According to MACE-MPA-0 (machine-learned potential), VWRhAg [Pmmm] (remark: doubtful: it relaxed to a cell whose proportions differ from the given one's by over 8%) has an average volume per atom of 15.0 Å³ per atom.

According to LDA, Zr2CrFe3 [R-3m] (remark: not the ground state) has a DOS near EF (about ±0.4 eV) of 1.398 states/eV per atom, a spin polarisation near the Fermi level of -5.08 % and a maximum local spin moment of 1.331 μB.

At the HSE06 level, Mo2Pd5Ir [Amm2] shows a DOS near EF (about ±0.4 eV) of 0.542 states/eV per atom, a Γ-point frequency of the computational cell's topmost phonon branch of 239.2 cm⁻¹ and an enthalpy of mixing ΔH_mix from the P63/mmc end members MoIr3 and MoPd3 of 8.477 meV atom⁻¹.

According to CHGNet 0.3.0 (machine-learned potential), antiperovskite Ca3SnO (biaxial ε∥ = +0.75%, (111) plane) has an average volume per atom of 23.1 Å³ per atom. Measurements on unstrained Ca3SnO (Pm-3m) find a volume of 22.59 Å³/atom (diffraction).

According to MS1, BaPdTe [F-43m] has a formation energy per atom of -1.02 eV/atom.

According to r²SCAN+D3(BJ), SiSe2 [I4/mcm] has a ρ of 3.423 g/cm³, a nearest-neighbor distance averaged over all atoms of 2.280 Å, a lattice constant a of 7.820 Å, a unit-cell parameter c of 5.904 Å and a shortest Si nearest-neighbor distance of 2.280 Å. As measured, SiSe2 (Ibam) has a density of 3.65 g/cm³.

According to r2SCAN, Hf3ZrSn2C2 [P3m1] has a bulk resistivity at room temperature of 17.2 μΩ·cm.

At the B3PW91 level, CdZnTe2 [R3m] shows a computed band gap Eg of 1.92 eV.

According to r2SCAN, Ti2RuNiAl2 [P-6m2] has a formation energy per atom of -0.54 eV/atom.

According to MACE-MPA-0+D3(BJ) (machine-learned potential), Ba2Sr2O3 [Cmm2] has an average volume per atom of 29.0 Å³ per atom.

According to PBEsol, Sc2TiN3 [P-3m1] has an average volume per atom of 10.4 Å³ per atom.

According to rVV10, Sn3Se4Te2 [C2/m] has a K0 of 26 GPa.

According to PET-OMAD-S (machine-learned potential), MgHg4SeTe4 [Imm2] has a K0 of 41 GPa.

According to SCAN, TiZrTaSe6 [P3m1] (biaxial ε∥ = +0.75%, (0001) plane) has a DOS near EF (about ±0.2 eV) of 0.370 states/eV per atom.

According to HSE06, half-Heusler TiPtGe [F-43m] (biaxial ε∥ = -3%, (110) plane) has a computed direct band gap of 2.409 eV.

According to HISS, Au3LiZn2 [P4/mmm] has a DOS near EF (about ±0.4 eV) of 0.217 states/eV per atom.

At the PBEsol level, TaRhCo [P63/mmc] shows an average volume per atom of 13.5 Å³ per atom.

According to HSE06, HfGe3O8 [P2/m] has a computed band gap Eg of 3.44 eV.

According to LDA, KSrP [F-43m] has a VRH shear modulus G of 15.52 GPa, a Hill-averaged Young's modulus of 40.15 GPa, an elastic tensor component C11 of 60.65 GPa, an elastic tensor component C12 of 18.25 GPa and an elastic tensor component C44 of 12.58 GPa.

At the MACE-MPA-0 (machine-learned potential) level, TiRuAl [P-62m] shows an elastic tensor component C44 of 53.28 GPa, a Voigt-Reuss-Hill Poisson ratio ν_VRH of 0.378, a polycrystalline longitudinal sound velocity of 5.474 km s⁻¹, a transverse sound velocity vt of the polycrystalline aggregate of 2.421 km s⁻¹ and an elastic Debye temperature θD of 330.2 K.

According to r2SCAN, InAuSb2 [P-4m2] (on the lattice of InGaSb2) (remark: without LO-TO splitting) has a maximum zone-center phonon frequency (no LO-TO splitting) of 169 cm⁻¹.

According to SevenNet-0 (machine-learned potential), MgBe2ZnS4 [P-42m] (biaxial ε∥ = +2%, (001) plane) has an elastic strain energy of 4.619 meV atom⁻¹ and a mean biaxial stress (tension positive) of 2.044 GPa.

According to LDA, Fe2GaGe [Fm-3m] has a DOS near EF (about ±0.2 eV) of 0.962 states/eV per atom and a ⟨vF⟩ of 2.756 10⁵ m/s.

At the HSE06 level, GaAl3BP5 [R3m] (cell parameters taken from GaAl3BAs5) shows a computed direct band gap of 1.353 eV.

According to PBEsol+D3(BJ), Rb4ClBr3 [Pm-3m] (uniaxial strain ∥ [110]: +2.4%, transverse dimensions constant) has an elastic strain energy of 1.794 meV atom⁻¹ and a σ_uniaxial (tensile > 0) of 0.624 GPa.

At the PBEsol level, LuIn2S4 [Imma] shows a computed band gap Eg of 0.00 eV.

At the vdW-DF3-opt2 level, Cu2HgSnS4 [I-4] shows a computed band gap Eg of 0.00 eV. Experiment gives Cu2HgSnS4 (I-42m) an optical gap of 0.9 eV (at an unstated temperature).

According to PET-OMat-S (machine-learned potential), HP-Bi2O3 [P31c] (-0.8% biaxial strain in the (0001) plane) has an average volume per atom of 16.5 Å³ per atom. As measured, unstrained Bi2O3 (P-421c) has a volume of 16.91 Å³/atom (diffraction).

According to SevenNet-0 (machine-learned potential), theta-Al2O3 (uniaxial strain ε = -0.5% along [010]) has an average volume per atom of 9.6 Å³ per atom. In the lab, unstrained Al2O3 (C2/m) shows a volume of 9.37 Å³/atom (diffraction).

At the r2SCAN level, Sc3As2S [Immm] shows a lattice constant a of 3.811 Å, a b of 5.394 Å, a unit-cell parameter c of 11.44 Å, a ρ of 4.475 g/cm³ and a nearest-neighbor distance averaged over all atoms of 2.694 Å.

At the optPBE-vdW level, CaZn3Al [I4mm] (cell parameters taken from SrZn3Al) shows a DOS near EF (about ±0.2 eV) of 0.467 states/eV per atom.

At the rigid-ion Morse (force field) level, Sc2O3 [Pbcn] shows an average volume per atom of 11.4 Å³ per atom. When Sc2O3 (Ia-3) is measured, the volume is 11.96 Å³/atom (diffraction).